compound; space group; theory; net magnetic moment μ [μ_B/atom]; expt.
Au₃BiI₆; P1̄, no. 2; r²SCAN+rVV10; 0.00; -
LiMn₂O₆Te; Pnn2, no. 34; r2SCAN meta-GGA; 0.00; -
Al₂O₆Ra₃; P1̄, no. 2; r2SCAN meta-GGA; 0.00; -
AlV; Cmmm, no. 65; r2SCAN meta-GGA; 0.00; -
La₃N₃O₄Ti₂; I4̄m2, no. 119; HSE06 hybrid DFT; 0.00; -
Cs₃NbO₆; P2, no. 3; r2SCAN meta-GGA; 0.00; -
Hg2CuTi-type CoMn₂Sb; -; r2SCAN meta-GGA; 0.00; saturation moment per atom 0.98 μB (polycrystal, 5 K, SQUID)
As₂Au₃Cs₃; R3̄m, no. 166; GGA-PBE; 0.00; -